With r2SCAN, we obtain for ordered W₀.₆Mo₀.₄N (space group Cm) ((001)-plane biaxial strain: -0.5%) a unit-cell edge length a of 12.45 Å, a cell length b of 2.851 Å, a lattice parameter c of 5.767 Å, a ρ_calc of 13.30 g/cc, a nearest-neighbor distance averaged over all atoms of 2.162 Å and a distance from nitrogen to the closest atom in its first coordination shell of 2.139 Å.

Experiment gives C8H5NiS5 (P21) a = 5.918, b = 7.933, c = 11.732 Å (293 K, X-ray diffraction, on the paper's own axes). Calculations on C8H5NiS5 (space group P21) with r2SCAN+D3(BJ) yield a unit-cell edge length a of 5.836 Å, a cell length b of 7.841 Å, a lattice parameter c of 11.56 Å, a ρ_calc of 2.022 g/cc, a nearest-neighbor distance averaged over all atoms of 1.358 Å and a conventional-cell β of 96.61 degrees.

With HSE06+D3, we obtain for C₅H₅Cl₃Zr (space group P2₁/m) (at 1.5 GPa) a unit-cell edge length a of 6.336 Å, a cell length b of 10.41 Å, a lattice parameter c of 6.543 Å, a ρ_calc of 2.247 g/cc, a nearest-neighbor distance averaged over all atoms of 1.443 Å and a mean distance between the zirconium site and the 8 closest atoms of 2.425 Å.

Calculations on ordered Mg₀.₈Zn₀.₂S₀.₂Se₀.₈ (space group P1) (ε_[001] = -3%, uniaxial) with HSE06 yield a unit-cell edge length a of 5.896 Å, a cell length b of 7.203 Å, a lattice parameter c of 6.936 Å, a ρ_calc of 3.448 g/cc, a nearest-neighbor distance averaged over all atoms of 2.462 Å and a distance from sulfur to the closest atom in its first coordination shell of 2.371 Å.

In experiments on ScP (NaCl type, Fm-3m), the density is 3.365 g/cm³ (powder, x-ray density). With r2SCAN, we obtain for ScP (space group P6̄m2) a unit-cell edge length a of 3.684 Å, a lattice parameter c of 3.342 Å, a ρ_calc of 3.211 g/cc, a nearest-neighbor distance averaged over all atoms of 2.705 Å, a distance from phosphorus to the closest atom in its first coordination shell of 2.705 Å and a distance from P to its farthest first-shell neighbor of 2.705 Å.

Calculations on LiCrSe₂ (space group R3̄m) with r2SCAN yield a unit-cell edge length a of 3.695 Å, a lattice parameter c of 18.74 Å, a ρ_calc of 4.876 g/cc and a nearest-neighbor distance averaged over all atoms of 2.600 Å.

Calculations on Ni₅Ge (space group C2/m) with r2SCAN yield a unit-cell edge length a of 7.754 Å, a cell length b of 3.557 Å, a lattice parameter c of 4.955 Å, a ρ_calc of 9.316 g/cc, a nearest-neighbor distance averaged over all atoms of 2.451 Å and a conventional-cell β of 107.3 degrees.

With HSE06, we obtain for ordered Mg₀.₅Hg₀.₅MnTe₂ (space group R3m) (remark: not the ground state) a unit-cell edge length a of 4.583 Å, a lattice parameter c of 44.52 Å, a ρ_calc of 5.199 g/cc and a nearest-neighbor distance averaged over all atoms of 2.790 Å.

With r2SCAN, we obtain for ordered LuSe₀.₈S₀.₂ (space group I4/mmm) ((001)-plane biaxial strain: -2%) a unit-cell edge length a of 3.817 Å, a lattice parameter c of 29.01 Å, a ρ_calc of 9.611 g/cc, a nearest-neighbor distance averaged over all atoms of 2.691 Å, a distance from lutetium to the closest atom in its first coordination shell of 2.560 Å and a distance from Lu to its farthest first-shell neighbor of 3.192 Å.

Experiment gives KAuSe (Cmcm) a = 6.494, b = 8.107, c = 6.672 Å (diffraction, on the paper's own axes). Calculations on KAuSe (space group Cmcm) with HSE06 yield a unit-cell edge length a of 6.576 Å, a cell length b of 8.129 Å, a lattice parameter c of 7.078 Å, a ρ_calc of 5.531 g/cc and a nearest-neighbor distance averaged over all atoms of 2.733 Å.

With HSE06, we obtain for ordered Ge₀.₇₅Sn₀.₂₅Se₀.₅Te₀.₅ (space group P4mm) (ε_[110] = +0.8%, uniaxial) a unit-cell edge length a of 4.191 Å, a lattice parameter c of 12.04 Å, a ρ_calc of 5.890 g/cc, a nearest-neighbor distance averaged over all atoms of 2.713 Å, a distance from tin to the closest atom in its first coordination shell of 2.965 Å and a distance from Sn to its farthest first-shell neighbor of 3.146 Å.

With r2SCAN, we obtain for LaYAl2O6 (space group Imm2) a unit-cell edge length a of 5.297 Å, a cell length b of 7.481 Å, a lattice parameter c of 5.318 Å, a ρ_calc of 5.954 g/cc and a nearest-neighbor distance averaged over all atoms of 1.983 Å.